Simulation summary

ordered Sc₀.₅In₀.₅N, film with its surfaces parallel to the (100) planes, ~10 Å slab cut parallel to {110} of the cubic parent structure, with Al occupying the outermost Sc sites by PBE -> work function 5.01 eV
HfW (space group Pm-3m), (110) surface, 11.6 Å film by r2SCAN -> calculated energy band gap 0.00 eV
TiCoSi (space group Pnma), (001) surface, 3.4 Å film by PET-OMat-S (machine-learned potential) -> surface energy σ 2.32 J m⁻²
SnTiSiO₆ (space group P1) by LAK -> effective mass of electrons 0.98 m0
ordered Ta₀.₅Nb₀.₅Ru(110) (space group P4/mmm), 8.6-Å-thick slab by r2SCAN -> N(E) within ~0.2 eV of E_F 0.896 states/eV per atom
SnGeSi₄O₁₂ (space group C2) by PBEsol -> heat of formation -2.39 eV atom⁻¹
TaNbAs₂O₁₀ (space group P4mm) by r2SCAN (remark: doubtful) -> reciprocal of the direction-averaged inverse hole effective mass 2.574 m0
C15 NbCr₂ (space group Fd3̄m), neutral chromium antisite on the niobium site, Nb-rich case, periodic cell with 24 atoms by LDA (remark: doubtful: it includes the strain energy of another functional's geometry) -> E_form 1.64 eV
AlBNAs (space group Cm), tin-on-arsenic substitution, ε_biaxial = -1.5%, strain plane (101̄0) in the ordered-cell basis, Sn doping level 25% by r2SCAN -> calculated gap between the highest occupied and lowest unoccupied levels 0.000 eV
ZrNb₃C₄ (space group R3̄m), titanium-on-zirconium substitution, substituted fraction x = 1/4 by PBEsol -> substitution energy 0.18 eV
CeRhAs(010) (space group Pnma), 6.5-Å-thick slab by LDA -> VBM depth below vacuum 3.81 eV
Ag₃PS₄(100) (space group Pmn2₁), 7.5-Å-thick slab by PBEsol -> calculated min. direct gap 2.118 eV [lab value: bulk Ag3PS4 (Pmn21): optical gap 2.43 eV (at room temperature, by diffuse reflectance)]
CoAs (space group Pnma), Sn substituting for As, 1 in 16 by r²SCAN+rVV10 (remark: doubtful: the average over energy may be far from the value at the Fermi level itself, and can even change the other way) -> spin polarisation near the Fermi level 22.31 %
Li₃PS₄ (space group Fmm2), silicon-on-phosphorus substitution, biaxially strained by -0.75% in the ordered crystal's own (110) plane, 1 out of 4 by PBE (remark: doubtful: the moment doesn't fit the electron count, so bands are partly filled on this k-mesh) -> total spin magnetic moment of the cell 0.750 μB, maximum spin magnetic moment on a single atom 0.067 μB
MoSeTe (space group P3̄m1), 2D slab, thickness of 3 layers by HSE06@PBE -> calculated energy band gap 0.89 eV
WHfS₂Te₂ (space group P6̄m2), bismuth-on-tellurium substitution, substituted fraction x = 1/8 by PET-MAD-S 1.6 (machine-learned potential) (remark: doubtful: it includes the strain energy of another functional's geometry) -> substitution energy 1.22 eV
Ba₂InBi (space group Amm2) by PET-OMAD-S (machine-learned potential) (remark: without LO-TO splitting) -> top zone-centre optical mode 109 cm⁻¹
rock-salt AgCl (space group Fm-3m), neutral Cl vacancy, 32-atom cell, Ag-rich by LDA -> E_form 0.54 eV
CdBiO₂Cl, 2D slab by PBE0@PBE -> calculated max. energy gap near E_F 5.070 eV, calculated gap between the highest occupied and lowest unoccupied levels 5.070 eV
ZnTe (space group Imm2), neutral Te vacancy, under -3% of biaxial strain in the (110) plane, 32-atom cell, Te-rich by PBE -> E_form 2.70 eV
AgRu(112̄0) (space group P6̄m2), 6.7-Å-thick slab by r2SCAN (remark: doubtful: it includes the strain energy of another functional's geometry) -> surface energy σ 1.36 J m⁻²
WMo₂S₆, 2D slab by PBEsol -> a 5.444 Å, average nearest-neighbor distance 2.394 Å, out-of-plane distance between the outermost atoms 3.124 Å, average distance from Mo to its 6 nearest neighbors 2.394 Å
Pt₂Ni₃Cu (space group P2/m) by PBEsol (remark: doubtful: it includes the strain energy of another functional's geometry) -> heat of formation -0.04 eV atom⁻¹
Mg6SiSnGe (space group Imm2) by TPSS -> mixing energy relative to Mg₆SiGe₂ and Mg₆SiSn₂ in the Immm structure 6.918 meV/atom
WSiC₂ (space group P3m1), antimony-on-tungsten substitution (site 1 of 2), substituted fraction x = 1/8 by PBEsol -> substitution energy 2.53 eV
Cs₃P₂Cl₉ (space group P3̄m1), neutral cesium monovacancy (site 2 of 2), 28-atom supercell, referenced to the pure elements by LDA (remark: doubtful: it includes the strain energy of another functional's geometry) -> E_form 4.57 eV
SnGeSSe(112̄0) (space group R3m), 4.0-Å-thick slab by r2SCAN -> VBM depth below vacuum 5.03 eV
InAlNSb (space group P3m1), neutral nitrogen monovacancy, 36-atom supercell, referenced to the pure elements by PBEsol -> E_form 0.20 eV
AgCuS (space group Pnma), selenium-on-sulfur substitution, substituted fraction x = 1/8 by r2SCAN -> substitution energy 0.22 eV
ordered Ta₀.₅Nb₀.₅Ga₃ (space group C2/m), neutral gallium monovacancy (next to 8 Ga, 3 Nb and 1 Ta), supercell size: 24 atoms by AM05 -> N(E) within ~0.4 eV of E_F 0.319 states/eV per atom
SrPb (space group Cmcm) by PBEsol -> a 5.038 Å, b 12.19 Å, c 4.612 Å, density 6.913 g/cm^3, average nearest-neighbor distance 3.262 Å, shortest nearest-neighbor distance 3.092 Å [lab value: a = 5.018, b = 12.23, c = 4.648 Å (diffraction, on the paper's own axes)]
Zr2Sn2S4TeSe3, sheet by PBEsol (remark: doubtful) -> work function 5.76 eV